Calculated properties

PBE+D3(BJ) run on InTaCl8 (No. 3) finished: mean atomic volume = 27.8 Å3/atom
DFT (r2SCAN) run on Ag3In3SnSb (No. 25) finished: D(E) averaged from about 0.2 eV below to about 0.2 eV above E_F = 0.354 states/eV per atom
rev-vdW-DF2 run on Ti2SiGe (Pmmm), -0.5% biaxial strain in the (001) plane finished: D(E) averaged from about 0.2 eV below to about 0.2 eV above E_F = 0.599 states/eV per atom, strain energy per atom = 0.515 meV per atom, mean in-plane normal stress in the tension-positive convention = -1.142 GPa
SCAN run on TiMo2NiGe8 (No. 6) (remark: doubtful: it includes the strain energy of another functional's geometry) finished: formation energy per atom = -0.16 eV per atom
DFT (PBE) run on Y2Sc2GaN5 (No. 160) finished: directionally averaged hole effective mass (harmonic mean) = 0.595 m₀
DFT (PBEsol) run on AlBN2, nanosheet (remark: without LO-TO splitting) finished: highest Γ-point phonon frequency = 1280 cm⁻¹
DFT (PBE) run on NaS (No. 221) finished: formation energy per atom = -0.45 eV per atom [experiment: Na2S2 (P-62m): formation enthalpy = -397 kJ/mol (298 K)]
DFT (PBEsol) run on GaAl3P3As (No. 8), +1% isotropic strain within the (001) plane finished: effective mass of electrons = 0.37 m₀
HSE06@PBE run on LaYAl2O6 (No. 155), under uniaxial strain of -0.5% in the [0001] direction finished: theoretical E_g = 6.69 eV
PET-OMat-S (machine-learned potential) run on Fe2MnNi2 (No. 107) finished: formation energy per atom = -0.01 eV per atom
DFT (PBEsol) run on lacunar spinel Mo4GaSe8 finished: formation energy per atom = -0.62 eV per atom
PBE+U run on CdTiO3 (No. 161) (remark: doubtful: it includes the strain energy of another functional's geometry) finished: E − E(Imma) = -8.52 meV per atom
WC run on SrVAs2 (P21/c) finished: largest single-site spin moment (m_max) = 1.009 μ_B
AM05 run on grattarolaite (Fe3PO7) (remark: not the ground state) finished: largest single-site spin moment (m_max) = 4.030 μ_B [experiment: ordered moment = 4.14 μB (rhombohedral, for Fe, neutron powder diffraction)]
TASK run on K2NiO2 (No. 139) finished: largest single-site spin moment (m_max) = 1.431 μ_B
DFT (PBE) run on Nb3WS4Se4, sheet, +3% uniaxial strain in its plane, at right angles to a shortest lattice vector, other dimensions held (remark: doubtful) finished: workfunction = 5.53 eV
HSE06@PBE run on Ga4Te2SeS, nanosheet finished: theoretical direct gap E_g,dir = 1.644 eV
CHGNet 0.3.0 (machine-learned potential) run on CaPd5 (P6/mmm), on the lattice of CaCu5 finished: C44 = 110.8 GPa, Poisson's ratio (Voigt–Reuss–Hill average) = 0.370, speed of sound (longitudinal, polycrystalline) = 6.397 km s⁻¹, polycrystalline shear wave velocity = 2.901 km s⁻¹, θ_D from elastic constants = 393.7 K
DFT (LDA) run on Fe2PtNi (No. 10), ε = +3% along [010], all other strain components zero finished: D(E) averaged from about 0.2 eV below to about 0.2 eV above E_F = 1.005 states/eV per atom, DOS spin polarization near E_F = -55.62 %, largest single-site spin moment (m_max) = 2.791 μ_B
PET-OMat-S (machine-learned potential) run on MgMnGe (No. 129), under uniaxial strain of -2.25% in the [001] direction finished: strain energy per atom = 3.194 meV per atom, tension-positive uniaxial stress = -2.840 GPa
optB88-vdW run on PbZrO2Se (P4/mmm), at 5 GPa finished: effective mass of electrons = 0.13 m₀
DFT (PBEsol) run on CdMnSe2 (No. 166), (0001) biaxial strain, ε_∥ = +2.4%, ε_⊥ = 0 finished: average distance from each atom to its closest neighbor = 2.754 Å, minimum first-shell distance around Cd = 2.858 Å, maximum distance from Cd to its first-shell neighbors = 2.858 Å
MACE-MPA-0 (machine-learned potential) run on tetragonal WSi2 (No. 139), -2.4% isotropic strain within the (001) plane finished: mean atomic volume = 13.0 Å3/atom [experiment: unstrained WSi2 (I4/mmm): volume = 13.48 Å³/atom (diffraction)]
r²SCAN+D3(BJ) run on AsSI (Pnma), -1% biaxial strain in the (001) plane finished: maximum distance from As to its first-shell neighbors = 2.543 Å, strain component in the direction normal to (001) = 0.736 %